- Sr$_2$AlGeP (P2$_1$/m), P-site vacancy, at the defect's most favorable μ limit: r2SCAN+rVV10 with HSE06 band edges (remark: further charges may be stable) formation energy with Fermi level in mid gap 0.40 eV
- D024 TiPd$_3$ (P6$_3$/mmc): DFT-r2SCAN formation energy -0.66 eV per atom [measured: formation enthalpy -260 kJ/mol, or -0.6737 eV/atom (powder, direct synthesis calorimetry)]
- Ba2GeSb4S10 (P42/mbc), Ge vacancy, in the growth that favours it most: r2SCAN+rVV10 with HSE06 band edges formation energy with Fermi level at valence band top (charge +2) 0.12 eV, formation energy with Fermi level at valence band top (charge 0) 1.34 eV, formation energy with Fermi level at valence band top (charge -2) 2.97 eV, formation energy with Fermi level at valence band top (charge -4) 4.68 eV
- BaMo4O8(PO4)2 (I-42m), K on Ba's site, in the growth that favours it most: r2SCAN with HSE06 band edges (remark: further charges may be stable) formation energy with Fermi level in mid gap 0.33 eV
- Cu$_2$MgSiTeSe$_3$(110) surface (Cm), outermost layer half a plane of Mg, subsurface Te, from the bulk band edges: DFT-HSE06 electron affinity 3.93 eV
- monoclinic SrNb$_2$O$_6$, Tb dopant on a Sr site, at the defect's most favorable μ limit: r2SCAN with HSE06 band edges (remark: further charges may be stable) formation energy with Fermi level in mid gap -1.42 eV
- monoclinic ZrO$_2$, pair made of a N dopant on an O site and an Al dopant on a Zr site: DFT-HSE06 (remark: the host may rearrange around Al_Zr–N_O(0)) binding energy (positive if they attract) (Al_Zr(-1) + N_O(+1) → Al_Zr–N_O(0)) 1.24 eV
- GdTi$_x$Fe$_{1-x}$O$_3$ (x = 0.25) (Pnma), statistically disordered mixed crystal: r2SCAN+U mean nearest neighbour distances (Ti–O) 1.97 Å, mean nearest neighbour distances (Fe–O) 2.06 Å